Calculated properties

We ran r²SCAN on ScCuSTe (Pmm2) (uniaxial [001] strain of -3%) and found that its volume is 21.4 Å³ per atom.

When ordered Sn0.25Ge0.75Se (Pm) is calculated with HSE03, the calculated band gap is 0.91 eV.

When NbWO5 (Pmc21) is calculated with PET-OMAD-S (machine-learned potential) (remark: without LO-TO splitting), the top optical phonon is 926 cm⁻¹.

When ZnSO4 (F-43m) is calculated with PBEsol, the bulk modulus is 78 GPa.

We ran r²SCAN+D4 on SrIn2Si2 (I4/mmm) (in the unit cell of SrAg2Si2) and found that its density of states within about 0.2 eV of the Fermi level is 0.460 states/eV per atom.

When WZ InAs is calculated with PET-OMat-S (machine-learned potential), the shear modulus (Hill average) is 24.87 GPa, the Young's modulus (Hill average) is 63.52 GPa, the elastic constant C11 is 82.45 GPa, the elastic constant C12 is 35.11 GPa, the elastic constant C13 is 23.40 GPa and the elastic constant C33 is 98.26 GPa. Measurements on InAs (F-43m) find a shear modulus of 30.5 GPa (isotropic average) and a Young's modulus of 76 GPa (polycrystal).

We ran SevenNet-0 (machine-learned potential) on PdAu4Cu3Sn4 (C2/m) (uniaxial [001] strain of -1.2%) and found that its energy relative to the unstrained cell is 0.373 meV/atom and its uniaxial stress, positive in tension is -0.525 GPa.

When 4H-Ge (P63/mmc) is calculated with optB88-vdW, the volume is 24.3 Å³ per atom. In experiments on Ge (Fd-3m), the volume is 22.63 Å³/atom (diffraction).

When EuSnN2 (P3m1) (+0.8% biaxial strain in the (0001) plane) is calculated with PBE, the lattice constant a is 3.785 Å, the lattice constant c is 5.958 Å, the density is 6.709 g/cm³, the mean distance to the nearest neighbour is 2.176 Å, the shortest distance from N to its first shell of neighbours is 2.057 Å and the longest distance from N to its first shell of neighbours is 2.512 Å.

We ran PBE on NbO (Pm-3m) (+2% biaxial strain in the (001) plane) and found that its density of states within about 0.2 eV of the Fermi level is 0.424 states/eV per atom, its energy relative to the unstrained cell is 16.89 meV/atom and its mean in-plane stress, positive in tension is 10.29 GPa.

When α-MgCl2 (R-3m) (at 4 GPa) is calculated with HSE06@PBE, the calculated smallest direct gap is 7.142 eV. In the lab, MgCl2 (R-3m) at ambient pressure shows a band gap of 9.2 eV.

We ran r²SCAN on GeTiO4 (F-43m) and found that its volume is 23.0 Å³ per atom.

When CaZrNi4Ge4 (C2/m) (-1% biaxial strain in the (100) plane) is calculated with PBEsol, the density of states within about 0.2 eV of the Fermi level is 0.735 states/eV per atom, the energy relative to the unstrained cell is 1.556 meV/atom and the mean in-plane stress, positive in tension is -1.445 GPa.

We ran MACE-MPA-0 (machine-learned potential) on AuAg9In2 (P4/mmm) (-1.2% (100) biaxial strain) and found that its energy relative to the unstrained cell is 1.097 meV/atom and its mean in-plane stress, positive in tension is -0.821 GPa.

We ran PBEsol on PbMgSSe (P3m1) and found that its volume is 30.6 Å³ per atom.

We ran PBE+D3(BJ) on W3ReSe8 (P-6m2) and found that its volume is 19.7 Å³ per atom.

We ran PBE on Ti3W2VN6 (Amm2) (under 4 GPa pressure) and found that its longest distance from N to its first shell of neighbours is 2.173 Å and its change in volume is -1.270 %.

When In2PI (P-6m2) (under 1 GPa pressure) is calculated with PBE+D2 (remark: doubtful), the hole mass (harmonic mean over directions) is 0.726 m_e.

We ran r²SCAN on ordered Ga4Sn0.5Ge0.5O8 (P-1) (-2% (010) biaxial strain) and found that its energy relative to the unstrained cell is 9.087 meV/atom and its mean in-plane stress, positive in tension is -6.265 GPa.

We ran r²SCAN on ZrIr4In (F-43m) and found that its density of states within about 0.2 eV of the Fermi level is 0.706 states/eV per atom.

When ordered In0.5Ga0.5N (Pmn21) (-1% (001) biaxial strain) is calculated with PBE, the volume is 13.6 Å³ per atom.

We ran PBE on 19H-SiC (P3m1) (+1% (10-10) biaxial strain) and found that its volume is 10.7 Å³ per atom. In the lab, unstrained SiC (P3m1) shows a volume of 10.34 Å³/atom (diffraction).

When MgCd2Te3 (P63mc) is calculated with PET-OMAD-S+D3(BJ) (machine-learned potential), the shear modulus (Hill average) is 11.06 GPa, the Young's modulus (Hill average) is 30.53 GPa, the elastic constant C11 is 58.02 GPa, the elastic constant C12 is 37.82 GPa, the elastic constant C13 is 30.53 GPa and the elastic constant C33 is 67.14 GPa.

We ran LDA on Mn4Co4CN (P4/mmm) and found that its calculated band gap is 0.00 eV.